Simulation summary

Crystal, Space group, System, experiment, Theory, Remark, Result
RuTiZrHfN4, "P2/m, no. 10", "under biaxial strain of +4.5% in the (001) plane, other dimensions fixed", -, PET-OMAD-S (machine-learned potential), -, energy relative to the unstrained structure 69.62 meV per atom; half-trace of the in-plane stress tensor (compression negative) 21.78 GPa
Al2Te2S3, "C2/m, no. 12", -, -, r2SCAN+D3(BJ), -, atomic volume 25.7 Å^3/atom
potassium tetrahydridozincate (K2ZnH4), "I4/mmm, no. 139", -, -, DFT (LDA), -, heat of formation -0.27 eV/atom
C2H6Cl5TaS, "Cmc21, no. 36", -, -, SevenNet-0+D3(BJ) (machine-learned potential), without LO-TO splitting, top zone-centre optical mode 3052 cm⁻¹
Co3Ru7, "P-6m2, no. 187", -, -, SOGGA, -, calculated E_g 0.00 eV
Mn2Ga2Si, P-3m1, spins alternating (11-20) planes, -, vdW-DF2, -, "near-Fermi-level density of states (DOS, window half-width ≈ 0.4 eV) 0.797 states/eV per atom; maximum site-projected spin moment 1.705 μ_B"
2H-tungsten(IV) selenide, -, shear strain of +3.38% between the [1-100] and [11-20] directions, -, rev-vdW-DF2, doubtful, electron band mass 0.49 m_0
Zn2Hg2CdSe5, "R3m, no. 160", R3m atomic arrangement with 0% mixed pairs, -, DFT-PBEsol, -, atomic volume 26.2 Å^3/atom
SnTi2, "P63/mmc, no. 194", under uniaxial strain of -3% in the [11-20] direction, unstrained SnTi2 (P63/mmc): volume 17.81 Å³/atom (diffraction), PET-MAD-S 1.6 (machine-learned potential), -, atomic volume 18.0 Å^3/atom
CdSn2Pb3Te6, "C2/m, no. 12", -, -, DFT-PBEsol, -, atomic volume 31.5 Å^3/atom
AgCo7, "Fm-3m, no. 225", same cell size and shape as Rh7Ag, -, LDA (VWN), -, net magnetic moment μ 1.55 Bohr magnetons per atom
Fe3DyB2, "P6/mmm, no. 191", -, -, PET-OMat-S (machine-learned potential), -, minimum optical phonon frequency ω_min at the Γ point (imaginary modes negative) 136.3 cm⁻¹
Pb3STeSe, "C2/m, no. 12", "under biaxial strain of +2.4% in the (100) plane, other dimensions fixed", -, DFT-r2SCAN, doubtful, hole conductivity effective mass (directional harmonic mean) 0.173 m_0
Ir3Te4, "R-3m, no. 166", "(11-20) biaxial strain, ε = +1.6%", -, DFT-PBEsol, -, atomic volume 23.2 Å^3/atom
AsOF, "P21, no. 4", "(010) biaxial strain, ε = +1%", -, rev-vdW-DF2, -, unit-cell parameter a 4.042 Å; cell length b 4.383 Å; lattice constant c 5.689 Å; density 3.640 g/cm3; nearest-neighbor distance averaged over all atoms 1.813 Å; shortest F–X distance (X in the first shell) 1.823 Å
SnPt6Ta, "P4/mmm, no. 123", -, -, DFT-r2SCAN, -, heat of formation -0.55 eV/atom